Simulation summary

Fe5Co2PtNi2 (P4/mmm) by GGA-PBEsol -> volume per atom 11.5 A^3/atom
Ti2PbBaO6 (Pmm2), +3% shear deformation between [001] and [010] by GGA-PBEsol -> theoretical direct gap Eg,dir 2.158 eV
lunar caustic (R3m) by PBE+D3(BJ) -> mean high-frequency relative permittivity 3.305, mean long-wavelength refractive index 1.818, birefringence (ne − no) -0.348; vs measured: AgNO3 (Pbca): refractive index 1.729 (at 589 nm)
SnHfSr2O6 (P4/mcc) by PBE0 (remark: doubtful: it includes the strain energy of another functional's geometry) -> total energy with respect to the I4/m-ordered phase 5.785 meV/atom
magnesium monosulfide (P63mc), biaxial ε∥ = -2.25%, (11-20) plane by r²SCAN+D3(BJ)-ATM (remark: without LO-TO splitting) -> highest Γ-point phonon frequency 414 cm-1; vs measured: unstrained MgS (Fm-3m): highest zone-centre phonon 240 cm⁻¹ (infrared spectroscopy)
Ga3PAs2 (Cc) by GGA-PBEsol -> total energy with respect to the Imm2-ordered phase -0.609 meV/atom
TaAl3O7 (Cmmm) by HSE06@PBE -> theoretical band gap 2.98 eV
Hg2SSe (P-4m2), +1% biaxial strain in the (001) plane, other dimensions held by Stillinger-Weber (force field) (remark: without LO-TO splitting) -> highest Γ-point phonon frequency 332 cm-1
chromium thiobromide, 2D form, uniaxial ΔL/L0 = -2.4% along the in-plane direction orthogonal to a shortest lattice vector by PBEsol+U -> largest local magnetic moment (spin contribution) 3.009 Bohr magnetons
diamond-cubic germanium (Fd-3m) by PBEsol0 -> theoretical band gap 0.72 eV
manganese monoboride (Cmcm) by GGA-PBE -> total DOS at the Fermi energy 0.477 states/eV per atom, average Fermi velocity 3.143 10⁵ m/s, spin polarization near EF 3.20 %, largest local magnetic moment (spin contribution) 1.722 Bohr magnetons
InSc7N8 (R-3m), +1.12% shear deformation between [0001] and [1-100] by GGA-PBE (remark: doubtful: the gap is so narrow that the bands may be inverted) -> conduction-band effective mass 0.33 m0
NiVAs2 (Pmn21) by GGA-PBE -> magnetic moment per atom 0.25 μB per atom
β-indium(II) selenide, biaxial ε∥ = -4.5%, (0001) plane by PBE+D3(BJ) -> conduction-band effective mass 0.11 m0; vs measured: unstrained InSe (phase not stated): electron mass 0.143 m_e
SiGe (Cm), biaxial ε∥ = +1.6%, (010) plane by GGA-PBEsol -> theoretical direct gap Eg,dir 0.749 eV
titanium(IV) oxide-II (Pbcn), biaxial ε∥ = +1.5%, (010) plane by GGA-PBE (remark: doubtful) -> conduction-band effective mass 1.94 m0; vs measured: unstrained TiO2 (anatase, I41/amd): electron mass 1 m_e (smallest effective mass, slightly oxygen-deficient)
Ti3WSi4 (Pmm2) by PET-OMAD-S (machine-learned potential) -> volume per atom 14.5 A^3/atom
Bi3SbSe3Te3 (R3m) by GFN1-xTB (tight binding) (remark: without LO-TO splitting) -> highest Γ-point phonon frequency 229 cm-1
SnGe6Si3 (Cm), uniaxial strain ε = +2.4% along [100] by GGA-PBEsol -> volume per atom 23.3 A^3/atom
TiY3O6 (P-62m), (0001) biaxial strain, ε∥ = +2%, ε⊥ = 0 by HSE03 -> theoretical band gap 0.00 eV
VWO4 (Cmmm), magnetic ordering: ferromagnetic by vdW-DF2 -> density of electronic states g(E) within roughly 0.4 eV on either side of the Fermi level 0.506 states/eV per atom, spin polarization near EF 62.57 %, largest local magnetic moment (spin contribution) 1.797 Bohr magnetons
Mo2SeTe3, sheet, +1% uniaxial strain along a shortest lattice vector by GGA-PBEsol (remark: doubtful) -> CBM depth below vacuum 4.03 eV
ZnGePAs (I212121), +2% [010] uniaxial strain, lateral dimensions fixed by rev-vdW-DF2 -> theoretical band gap 0.24 eV
α-quartz SiO2 (P3221), +1% uniaxial strain along [0001] by GGA-PBE (remark: doubtful) -> orientationally averaged effective hole mass (harmonic average) 3.970 m0